Benchmark for C24H14 (P21/c)

### Volume
| source | value | notes |
|---|---|---|
| r2SCAN+rVV10 | 9.11 Å³/atom | calculated |
| expt. | 9.60 Å³/atom | 296 K, diffraction |